DFT results

crystal  space group  system  measured  theory  remark  result
YLuNi4Sb2  P-6m2, hexagonal  (1+1) SL  -  r²SCAN  -  formation energy -0.62 eV per atom
Lu3InC  Pm-3m, cubic  -  -  AM05  -  calculated band gap 0.00 eV
Ca2Pt2Cd  Immm, orthorhombic  -  -  r2SCAN-L  doubtful: it includes the strain energy of another functional's geometry  formation energy -0.87 eV per atom
chalcopyrite CuGaTe2  -  -  band gap = 1.2 eV  GGA-PBEsol  -  calculated band gap 0.36 eV
Y2SiGe  C2/m  4 + 4 superlattice  -  r²SCAN  -  density of states within about 0.4 eV of the Fermi level 0.471 states/eV per atom
NaRhSe2  R-3m, rhombohedral  -  -  BEEF-vdW  -  hole mass (harmonic mean over directions) 1.706 m_e
SbRh3  Pm-3m, cubic  -  -  HISS  -  volume 14.7 Å³ per atom
Zr2Mn2GaGeC2  P-6m2  1 + 1 superlattice  -  GGA-PBEsol  -  density 7.080 g/cm³; mean distance to the nearest neighbour 2.249 Å; lattice constant a 3.155 Å; lattice constant c 12.48 Å; mean distance from Ga to its 6 nearest neighbours 2.942 Å; mean distance from Ge to its 6 nearest neighbours 2.542 Å
Cu3Ag3In2  R-3m, rhombohedral  (1+1) SL  -  HSE  -  calculated band gap 0.00 eV
clausthalite (PbSe)  -  -  band gap = 0.28 eV (direct)  HISS  -  calculated band gap 0.88 eV
wolframite-type ScNbO4  P2/c  -  -  r²SCAN  doubtful  hole mass (harmonic mean over directions) 2.645 m_e
Mg2SeS  Pca21  2 + 2 superlattice  -  GLLB-SC  -  hole mass (harmonic mean over directions) 0.843 m_e
Y6HfTiO2  P4/mmm, tetragonal  (1+1) SL  -  BEEF-vdW  -  calculated band gap 0.00 eV
SnS2  I-42d, tetragonal  -  -  r²SCAN  -  hole mass (harmonic mean over directions) 0.696 m_e
BaPdRuSi2  I-4m2, tetragonal  -  -  PET-OMAD-S (machine-learned potential)  -  elastic constant C44 57.20 GPa; highest zone-centre vibration of the computed cell 350.2 cm⁻¹; Poisson's ratio (Hill average) 0.230; longitudinal speed of sound in a polycrystal 4.382 km/s; transverse speed of sound in a polycrystal 2.596 km/s; elastic Debye temperature 315.5 K
TlAgSe  P4/nmm, tetragonal  -  -  HSE  -  calculated band gap 0.98 eV
wolframite-type MnMoO4  P2/c  -  MnMoO4 (C2/m): formation enthalpy = -1192 kJ/mol (298 K)  r²SCAN  not the ground state  formation energy -2.21 eV per atom
BaSrCa4SeTe5  C2/m, monoclinic  (2+2) SL  -  r²SCAN  -  formation energy -2.00 eV per atom
Mg2Zn2SSe3  Fmm2, orthorhombic  (3+3) SL  -  HSE  -  volume 23.7 Å³ per atom
ZrSnSi2O8  P2/c, monoclinic  (2+2) SL  -  r²SCAN  -  density 5.559 g/cm³; mean distance to the nearest neighbour 1.730 Å; lattice constant a 4.707 Å; lattice constant b 10.63 Å; lattice constant c 4.706 Å; β of the conventional cell 90.03 °
Pd3In  Pm-3m, cubic  -  Pd3In (I4/mmm): formation enthalpy = -212.6 kJ/mol, or -0.5509 eV/atom (powder, 320 K, liquid-tin solution calorimetry)  RPA@r2SCAN  -  formation energy -0.50 eV per atom
Hf2Zr3Rh  R-3m, rhombohedral  -  -  r²SCAN  -  volume 21.3 Å³ per atom
Mo2SiGe3  Amm2, orthorhombic  -  -  GGA-PBEsol  -  density of states within about 0.4 eV of the Fermi level 0.216 states/eV per atom; shear modulus (Hill average) 157.2 GPa; Young's modulus (Hill average) 369.3 GPa; highest zone-centre vibration of the computed cell 339.5 cm⁻¹; Poisson's ratio (Hill average) 0.175; longitudinal speed of sound in a polycrystal 6.893 km/s
BeHgSi2As4  I-4, tetragonal  -  -  EV93  -  hole mass (harmonic mean over directions) 0.201 m_e